DFT results

SevenNet-l3i5 (machine-learned potential) run on YbMg2SbBi (P3m1), uniaxial strain ε = -0.75% along [0001] finished: energy relative to the unstrained cell = 0.244 meV/atom, uniaxial stress, positive in tension = -0.345 GPa
DFT (PBEsol) run on ordered MgS0.25Te0.75 (P-4m2), +1.5% (001) biaxial strain, out-of-plane dimension fixed finished: energy relative to the unstrained cell = 3.283 meV/atom, mean in-plane stress, positive in tension = 1.270 GPa
DFT (PBEsol) run on SnMnLiO4 (Pmc21), without spin polarization finished: lattice constant a = 3.051 Å, lattice constant b = 5.090 Å, lattice constant c = 9.489 Å, density = 5.513 g/cm³, mean distance to the nearest neighbour = 1.922 Å
DFT (PBE) run on ordered ReS0.5Se1.5, two-dimensional crystal finished: density of states within about 0.2 eV of the Fermi level = 0.267 states/eV per atom
HSE03 run on CdPbS2 (P3m1) finished: computed smallest direct gap = 2.462 eV
PET-OMat-S (machine-learned potential) run on Fe2BiRuO6 (R3) (remark: not the ground state; without LO-TO splitting) finished: top optical phonon = 554 cm-1
AM05 run on CoCu (Pm-3m) finished: density of states within about 0.2 eV of the Fermi level = 0.840 states/eV per atom, mean Fermi velocity = 3.219 10⁵ m/s, spin polarisation near the Fermi level = -70.01 %, largest spin moment on one atom = 1.436 μB
DFT (PBEsol) run on ordered In0.25Al0.75N (P3m1), pressure: 8 GPa finished: hole mass (harmonic mean over directions) = 0.735 m_e
DFT (PBE) run on IrCoCl6, two-dimensional crystal finished: ionization energy = 6.3 eV
DFT (PBEsol) run on WP2 (C2/m) finished: lattice constant a = 8.462 Å, lattice constant b = 3.150 Å, lattice constant c = 7.452 Å, density = 9.420 g/cm³, mean distance to the nearest neighbour = 2.379 Å, β of the conventional cell = 119.2 °; vs expt.: a = 8.49, b = 3.162, c = 7.456 Å (alpha, monoclinic OsGe2-type, single crystal, single-crystal X-ray diffraction, on the paper's own axes), density 9.3 g/cm³ (α)
hybrid DFT (HSE06) run on scheelite-type silver pertechnetate, uniaxial strain ε = +3% along [001] finished: computed band gap = 2.7 eV
MACE-MPA-0+D3(BJ) (machine-learned potential) run on Sn5CdMg2O8 (Pm) finished: lowest optical phonon at the zone centre (negative if imaginary) = 13.80 cm⁻¹
DFT (PBEsol) run on rutile-type zirconia, biaxially strained by -1% in the (001) plane finished: lattice constant a = 4.805 Å, lattice constant c = 3.265 Å, density = 5.428 g/cm³, mean distance to the nearest neighbour = 2.080 Å, shortest distance from O to its first shell of neighbours = 2.080 Å, longest distance from O to its first shell of neighbours = 2.098 Å; vs expt.: unstrained ZrO2 (monoclinic, P21/c): density 5.73 g/cm³
TPSS run on ordered ZrSi0.5Ge0.5 (Pmn21) (remark: doubtful: it includes the strain energy of another functional's geometry) finished: energy of formation = -0.9 eV/atom
MACE-MPA-0 (machine-learned potential) run on ordered Sn0.25Si0.75C (P-43m) (remark: without LO-TO splitting) finished: top optical phonon = 790 cm-1
TPSS run on barium carbide (BaC2) (P6/mmm) finished: energy of formation = 1.1 eV/atom; vs expt.: BaC2 (I4/mmm): formation enthalpy -74.9 kJ/mol, or -0.259 eV/atom (298.15 K)
DFT (PBE) run on Mo3TaC4 (Pm-3m), fixed TaTi3C4 cell finished: mean distance to the nearest neighbour = 2.188 Å, mean distance from the Mo site to its 6 nearest neighbours = 2.188 Å
DFT (PBE) run on Li2H2OS (Pm) finished: computed smallest direct gap = 3.524 eV
SevenNet-0 (machine-learned potential) run on CoPd2NiGe4 (Pm), -1.5% uniaxial strain along [001] (remark: doubtful: it relaxed to a cell whose proportions differ from the given one's by over 8%) finished: volume = 15 Å³/atom
PBE+D3(BJ)+SOC run on alpha-tin (Fd-3m), uniaxial strain ε = +1.5% along [111] finished: density of states within about 0.2 eV of the Fermi level = 0.070 states/eV per atom
DFT (PBEsol) run on ReTiS4, two-dimensional crystal, in-plane strain: +1.5%, biaxial finished: mean distance to the nearest neighbour = 2.381 Å, height between the outermost atoms = 3.046 Å, shortest distance from Ti to its first shell of neighbours = 2.392 Å, longest distance from Ti to its first shell of neighbours = 2.467 Å
DFT (PBE) run on calcium ferrite (CaFe2O4) (P-1) (remark: not the ground state) finished: net moment = 0.0 μB/atom
DFT (PBE) run on Hf3TiN2 (Amm2), +1.2% uniaxial strain along [001] finished: density of states within about 0.2 eV of the Fermi level = 0.440 states/eV per atom, energy relative to the unstrained cell = 1.954 meV/atom, uniaxial stress, positive in tension = 3.452 GPa
DFT-LDA run on cubic barium fluoride (Fm-3m), uniaxial strain ε = +1.6% along [111] finished: computed band gap = 6.3 eV; vs expt.: unstrained BaF2 (Fm-3m): band gap 10.6 eV
DFT (PBE) run on MgCuNF (P3m1) finished: energy of formation = -0.7 eV/atom
PBE+D3(BJ) run on ordered Ge0.5Si0.5O2 (Ima2), pressure: 1.5 GPa finished: computed band gap = 3.9 eV
HSE06@PBE run on Nb4Pb3Ba3S16 (C2/m) finished: computed smallest direct gap = 2.631 eV
DFT (PBEsol) run on Ga3In2P2As3 (Cm) finished: lattice constant a = 13.44 Å, lattice constant b = 4.057 Å, lattice constant c = 9.950 Å, density = 5.096 g/cm³, mean distance to the nearest neighbour = 2.433 Å, β of the conventional cell = 119.4 °
HSEsol run on TaNbO5 (Pm) finished: computed smallest direct gap = 4.160 eV
DFT (PBE) run on Pb2HfTiO6 (P4mm) finished: computed smallest direct gap = 2.821 eV
SevenNet-l3i5 (machine-learned potential) run on BeCe2As2Te (P-6m2) (remark: doubtful: it relaxed to a cell whose proportions differ from the given one's by over 8%) finished: lowest optical phonon at the zone centre (negative if imaginary) = -111.6 cm⁻¹
DFT (r2SCAN) run on Al3YTe4 (I422) finished: energy of formation = -0.4 eV/atom